Simulation summary

formula  space group  case  functional  remark  calculated band gap [eV]  lab value
monoclinic Cu2GeS3  Cm  chemically ordered, Imm2  HSE06  doubtful  0.65  Cu2GeS3 (Cc): band gap 1.59 eV (exciton photoluminescence)
monoclinic ordered Hf0.5Zr0.5V2  Cm  -  r2SCAN  -  0.00  -
monoclinic MgGeAl2In2Se8  Cm  lattice fixed to that of MgGeAl2In2S8  r2SCAN  -  0.00  -
hexagonal Ba2Zn2GeSn  P-6m2  -  HSE06  -  0.00  -
trigonal SnPdTi6  P3  -  PBEsol  -  0.00  -
rhombohedral H4SnNCl3  R3  -  TPSSh  -  3.30  -
monoclinic C8H4Cl2N2  C2/c  P = 2 GPa  HSE06+D3(BJ)  -  3.16  -
tetragonal Co2Nb2SiGe  P-4m2  +1.2% uniaxial strain parallel to [001]  DD-r2SCANH  -  1.39  -